When Co2NiSi6 (I4/mmm) (+1% biaxial strain in the (001) plane) is calculated with DFT (PBEsol), the lattice constant a is 3.803 Å, the lattice constant c is 15.80 Å, the density is 5.014 g/cm³, the mean distance to the nearest neighbour is 2.300 Å, the shortest distance from Ni to its first shell of neighbours is 2.330 Å and the longest distance from Ni to its first shell of neighbours is 2.330 Å.
When Ti2VTa2C5 (R-3m) (+1.5% biaxial strain in the (0001) plane) is calculated with DFT (PBE), the lattice constant a is 3.138 Å, the lattice constant c is 37.31 Å, the density is 8.905 g/cm³, the mean distance to the nearest neighbour is 2.189 Å, the shortest distance from C to its first shell of neighbours is 2.148 Å and the longest distance from C to its first shell of neighbours is 2.233 Å.
We ran rev-vdW-DF2 on GeBiSbTe4 (R3m) and found that its lattice constant a is 4.316 Å, its lattice constant c is 41.53 Å, its density is 6.796 g/cm³ and its mean distance to the nearest neighbour is 3.011 Å.
When Ta5NbN6 (P-6) (-1.2% uniaxial strain along [11-20]) is calculated with DFT (PBEsol), the lattice constant a is 5.188 Å, the lattice constant c is 5.805 Å, the density is 13.39 g/cm³, the mean distance to the nearest neighbour is 2.069 Å, the shortest distance from N to its first shell of neighbours is 2.025 Å and the longest distance from N to its first shell of neighbours is 2.164 Å.
We ran DFT-LDA on RbGaCuN2 (P-4m2) and found that its lattice constant a is 3.656 Å, its lattice constant c is 6.166 Å, its density is 4.973 g/cm³ and its mean distance to the nearest neighbour is 2.180 Å.
As measured, CsBrF6 (R-3) has a = 7.799, c = 7.963 Å (diffraction). We ran DFT (PBEsol) on cesium hexafluorobromate(V) (R-3) and found that its lattice constant a is 7.919 Å, its lattice constant c is 7.981 Å, its density is 3.756 g/cm³ and its mean distance to the nearest neighbour is 2.040 Å.
When In4B4As3Sb5 (Pmm2) (-1.5% uniaxial strain along [100]) is calculated with DFT (r2SCAN), the lattice constant a is 3.908 Å, the lattice constant b is 4.003 Å, the lattice constant c is 24.22 Å, the density is 5.856 g/cm³, the mean distance to the nearest neighbour is 2.386 Å and the shortest distance from Sb to its first shell of neighbours is 2.332 Å.
When SbNi2AlO6 (R3) (-1% biaxial strain in the (0001) plane) is calculated with DFT (PBE), the lattice constant a is 5.045 Å, the lattice constant c is 13.79 Å, the density is 5.936 g/cm³, the mean distance to the nearest neighbour is 1.962 Å, the shortest distance from O to its first shell of neighbours is 1.894 Å and the longest distance from O to its first shell of neighbours is 2.101 Å.
When Ba3Fe2O6 (I4/mmm) is calculated with PBE+U, the lattice constant a is 4.037 Å and the lattice constant c is 21.59 Å.
We ran PBE+U on Pb2CrTaO6 (Fm-3m) and found that its lattice constant a is 8.037 Å.
When a sheet of W2SSe3 (+1% uniaxial strain in its plane, at right angles to a shortest lattice vector) is calculated with DFT (r2SCAN), the lattice constant a is 3.275 Å, the lattice constant b is 5.737 Å, the mean distance to the nearest neighbour is 2.475 Å, the height between the outermost atoms is 3.369 Å, the shortest distance from S to its first shell of neighbours is 2.415 Å and the longest distance from S to its first shell of neighbours is 2.416 Å.
When LiCu3Al4O8 (C2) (-1% biaxial strain in the (010) plane) is calculated with DFT (PBEsol), the lattice constant a is 7.374 Å, the lattice constant b is 7.653 Å, the lattice constant c is 6.330 Å, the density is 4.030 g/cm³, the mean distance to the nearest neighbour is 1.799 Å and the shortest distance from Cu to its first shell of neighbours is 1.888 Å.
We ran DFT (PBEsol) on Ag3CuNi2Sn2 (Amm2) and found that its lattice constant a is 4.429 Å, its lattice constant b is 5.822 Å, its lattice constant c is 9.654 Å, its density is 9.897 g/cm³ and its mean distance to the nearest neighbour is 2.703 Å.
We ran DFT (PBEsol) on a sheet of Mo3S4Se2 and found that its lattice constant a is 3.182 Å, its lattice constant b is 16.52 Å, its mean distance to the nearest neighbour is 2.417 Å and its height between the outermost atoms is 3.285 Å.
We ran DFT (PBEsol) on a sheet of HgGeSe2 and found that its lattice constant a is 4.109 Å, its mean distance to the nearest neighbour is 2.595 Å and its height between the outermost atoms is 4.738 Å.
We ran DFT (PBE) on ordered Hf0.5Ti0.5Si0.5Ge0.5 (Pmm2) (at 4 GPa) and found that its lattice constant a is 3.775 Å, its lattice constant b is 7.506 Å, its lattice constant c is 4.631 Å, its density is 8.277 g/cm³, its mean distance to the nearest neighbour is 2.631 Å and its shortest distance from Hf to its first shell of neighbours is 2.729 Å.
In the lab, CdF2 (Fm-3m) shows a density of 6.39 g/cm³. When cadmium difluoride (P42/mnm) is calculated with DFT (PBEsol), the lattice constant a is 5.120 Å, the lattice constant c is 3.516 Å, the density is 5.419 g/cm³, the mean distance to the nearest neighbour is 2.223 Å, the shortest distance from Cd to its first shell of neighbours is 2.223 Å and the longest distance from Cd to its first shell of neighbours is 2.246 Å.
We ran DFT (PBEsol) on TaVSe5 (I4mm) and found that its lattice constant a is 6.576 Å, its lattice constant c is 11.69 Å, its density is 4.117 g/cm³, its mean distance to the nearest neighbour is 2.332 Å, its shortest distance from Ta to its first shell of neighbours is 2.358 Å and its longest distance from Ta to its first shell of neighbours is 2.454 Å.
We ran DFT (PBEsol) on GeSi7 (Cm) and found that its lattice constant a is 12.80 Å, its lattice constant b is 3.860 Å, its lattice constant c is 6.684 Å, its density is 2.750 g/cm³, its mean distance to the nearest neighbour is 2.354 Å and its β of the conventional cell is 100.0 °.
When Y3Co6Ga2 (Im-3m) is calculated with DFT (PBE), the lattice constant a is 8.884 Å.
When Sn2SiGeO8 (P1) (-0.8% biaxial strain in the (010) plane) is calculated with DFT (PBEsol), the lattice constant a is 5.185 Å, the lattice constant b is 5.245 Å, the lattice constant c is 9.073 Å, the density is 3.598 g/cm³, the mean distance to the nearest neighbour is 1.782 Å and the shortest distance from Ge to its first shell of neighbours is 1.746 Å.
Experimentally, unstrained MnSnO3 (R-3) has a = 5.359, c = 14.505 Å (diffraction). When ilmenite-type manganese metastannate (+0.75% uniaxial strain along [1-100]) is calculated with DFT (PBEsol), the lattice constant a is 5.384 Å, the lattice constant c is 14.40 Å, the density is 6.141 g/cm³, the mean distance to the nearest neighbour is 2.061 Å, the shortest distance from Sn to its first shell of neighbours is 2.050 Å and the longest distance from Sn to its first shell of neighbours is 2.136 Å.
We ran DFT (PBEsol) on Mn2Fe3Co3 (Pmm2) (remark: doubtful) and found that its lattice constant a is 2.432 Å, its lattice constant b is 7.779 Å, its lattice constant c is 4.229 Å, its density is 9.425 g/cm³, its mean distance to the nearest neighbour is 2.388 Å and its shortest distance from Fe to its first shell of neighbours is 2.378 Å.
When ScPt3 (Pm-3m) is measured, a = 3.958 Å (ordered Cu3Au type). When Cu3Au-type ScPt3 is calculated with DFT (PBEsol), the lattice constant a is 3.953 Å, the density is 16.95 g/cm³ and the mean distance to the nearest neighbour is 2.795 Å.
We ran DFT (PBEsol) on ordered Zr0.5Ti0.5Si (Pmn21) (-2% uniaxial strain along [001]) and found that its lattice constant a is 3.715 Å, its lattice constant b is 6.736 Å, its lattice constant c is 5.038 Å, its density is 5.145 g/cm³, its mean distance to the nearest neighbour is 2.516 Å and its shortest distance from Zr to its first shell of neighbours is 2.648 Å.
When GeBiSb3Te7 (P3m1) (+0.75% biaxial strain in the (0001) plane) is calculated with r2SCAN+rVV10, the lattice constant a is 4.328 Å, the lattice constant c is 23.98 Å, the density is 6.574 g/cm³, the mean distance to the nearest neighbour is 3.029 Å, the shortest distance from Sb to its first shell of neighbours is 3.010 Å and the longest distance from Sb to its first shell of neighbours is 3.189 Å.
When SnPtS4 (P2/m) (+2% biaxial strain in the (001) plane) is calculated with PBE+D3(BJ), the lattice constant a is 5.406 Å, the lattice constant b is 3.701 Å, the lattice constant c is 6.201 Å, the density is 5.917 g/cm³, the mean distance to the nearest neighbour is 2.431 Å and the shortest distance from S to its first shell of neighbours is 2.401 Å.
When MoP2 (C2/m) is measured, c = 7.472 Å (X-ray diffraction, on the paper's own axes). We ran DFT (PBEsol) on molybdenum diphosphide (C2/m) and found that its lattice constant a is 8.444 Å, its lattice constant b is 3.127 Å, its lattice constant c is 7.450 Å, its density is 6.108 g/cm³, its mean distance to the nearest neighbour is 2.381 Å and its β of the conventional cell is 119.2 °.
We ran DFT (PBE) on ordered Na0.5Li0.5Si (Imm2) (at 6 GPa) and found that its lattice constant a is 4.224 Å, its lattice constant b is 6.849 Å, its lattice constant c is 5.536 Å, its density is 1.785 g/cm³, its mean distance to the nearest neighbour is 2.430 Å and its shortest distance from Na to its first shell of neighbours is 2.651 Å.
When NbMoO4 (C2/m) is calculated with DFT (r2SCAN), the lattice constant a is 9.320 Å, the lattice constant b is 4.002 Å, the lattice constant c is 8.009 Å, the density is 6.130 g/cm³, the mean distance to the nearest neighbour is 1.974 Å and the β of the conventional cell is 113.5 °.
Experiment gives unstrained Se (P3121) a = 4.364 Å (300 K). Experiment gives unstrained Se (hexagonal (metallic), P3121) a density of 4.79 g/cm³. When trigonal elemental selenium (P3221) (-1.6% uniaxial strain along [11-20]) is calculated with PBE+D3(BJ), the lattice constant a is 4.036 Å, the lattice constant c is 5.161 Å, the density is 5.459 g/cm³, the mean distance to the nearest neighbour is 2.449 Å, the shortest distance from Se to its first shell of neighbours is 2.448 Å and the longest distance from Se to its first shell of neighbours is 2.453 Å.
We ran DFT (PBEsol) on PdCo2Ni (P21/m) and found that its lattice constant a is 5.093 Å, its lattice constant b is 2.569 Å, its lattice constant c is 7.063 Å, its density is 10.17 g/cm³, its mean distance to the nearest neighbour is 2.443 Å and its β of the conventional cell is 90.53 °.